Calculated properties

Task: estimate the optB86b-vdW+U result for HgGaO2 in P4mm.
Answer: V/N 14.8 A^3/atom

Task: estimate the DFT (PBE) result for Cu2InAlO4 in P-3m1 (uniaxial strain ε = +2.4% along [1-100]).
Answer: cell length a 3.160 angstrom, c 11.60 angstrom, density ρ 5.602 g/cc, mean distance to the closest neighbouring atom 1.914 angstrom, minimum first-shell distance around O 1.857 angstrom and maximum first-shell bond length around oxygen 2.067 angstrom

Q: What does DFT (PBE) give for a two-dimensional (2D) nanosheet of HfMoSe2Te2?
A: The N(E) within ~0.2 eV of E_F is 0.584 states/eV per atom, the spin polarization around the Fermi energy is -14.93 % and the largest on-site spin moment is 0.266 μB.

Task: estimate the PET-OMAD-S (machine-learned potential) result for Nb2Si4C3Ge3 in P3m1.
Answer: bulk modulus 114 GPa

Task: estimate the PBE+D3 result for AuGaS2 in P-6m2.
Answer: N(E) within ~0.4 eV of E_F 0.440 states/eV per atom

Task: estimate the DFT (PBEsol) result for K4ZnAsP in R3m (uniaxial strain ε = +3% along [11-20]).
Answer: electron effective mass 0.25 m₀

Task: estimate the GW (G₀W₀@PBE) result for Ga2AlAs3 in Imm2 (+1.6% biaxial strain in the (001) plane).
Answer: calculated smallest valence-to-conduction band gap at the same k-point 1.450 eV

Q: What does DFT (PBEsol) give for Bi2P2S3 in R-3m?
A: The V/N is 21.0 A^3/atom.

Measurements on unstrained LaCo5 (P6/mmm) find an ordered moment of 1.6 μB (for Co, 293 K, time-of-flight neutron powder diffraction).
Task: estimate the DFT (LDA) result for LaCo5 in Cccm (uniaxial strain ε = -3.6% along [010]).
Answer: largest on-site spin moment 1.218 μB, energy relative to the unstrained structure 5.650 meV atom⁻¹ and axial stress under uniaxial loading (tensile positive) -3.927 GPa

Task: estimate the DFT (PBEsol) result for Al2PSb in P4/mmm (at 3 GPa).
Answer: cell length a 3.792 angstrom, c 5.320 angstrom, density ρ 4.486 g/cc, mean distance to the closest neighbouring atom 2.660 angstrom, minimum first-shell distance around Al 2.660 angstrom and maximum first-shell bond length around aluminum 2.682 angstrom

Task: estimate the PBEsol+U result for LiMg6CrO8 in P4/mmm.
Answer: largest on-site spin moment 2.881 μB

Q: What does rev-vdW-DF2 give for MgSn2GeO4 in Cm (at 2 gigapascals)?
A: The calculated band gap E_g is 1.19 eV.

Q: What does MACE-MPA-0 (machine-learned potential) give for Ga5AlP6 in Cm?
A: The V/N is 21.0 A^3/atom.

Q: What does DFT (LDA) give for CoPtPdAg in Pmmm?
A: The net magnetic moment μ is 0.64 μB per atom.

Q: What does AIREBO (force field) give for a two-dimensional (2D) nanosheet of C (uniaxially strained in-plane by +1%, normal to a shortest lattice vector)?
A: The energy relative to the unstrained structure is 2.376 meV atom⁻¹ and the uniaxial stress as force per unit width (positive for tension) is 3.094 N/m.

Task: estimate the PET-OMat-S (machine-learned potential) result for PtCoNi2 in R3m.
Answer: V/N 12.3 A^3/atom

Q: What does r2SCAN+SOC give for TaRe3S4Te4 in R3m?
A: The N(E) within ~0.4 eV of E_F is 0.380 states/eV per atom.

Task: estimate the TPSS result for HfZrTi2Si4 in Pmmm (remark: doubtful: it includes the strain energy of another functional's geometry).
Answer: formation energy per atom -0.55 eV per atom

Task: estimate the rSCAN result for K6RhCrF12 in R-3m (remark: doubtful: it includes the strain energy of another functional's geometry).
Answer: formation energy per atom -2.82 eV per atom

Q: What does hybrid DFT (HSE06) give for Ga3Al2P3As2 in Imm2?
A: The calculated smallest valence-to-conduction band gap at the same k-point is 2.225 eV.

Q: What does CHGNet 0.3.0+D3(BJ) (machine-learned potential) give for AgCoO2 in R-3m (uniaxial strain ε = +0.75% along [0001]) (remark: without LO-TO splitting)?
A: The highest Γ-point phonon frequency is 490 1/cm.

Q: What does WC give for Hf3NbO8 in Amm2 ((001) plane strained biaxially by +2.25%, remaining dimensions unchanged)?
A: The calculated band gap E_g is 0.00 eV.

Task: estimate the DFT (LDA) result for Zn2HfSnO6 in R3 (remark: doubtful).
Answer: direction-averaged hole mass m_h (harmonic mean) 4.044 m₀

Task: estimate the DFT (r2SCAN) result for ordered Si1.5Ge0.5C in Cc ((001) plane strained biaxially by +1.2%).
Answer: cell length a 5.879 angstrom, unit-cell parameter b 10.21 angstrom, c 5.729 angstrom, density ρ 3.696 g/cc, mean distance to the closest neighbouring atom 1.994 angstrom and minimum first-shell distance around Si 1.926 angstrom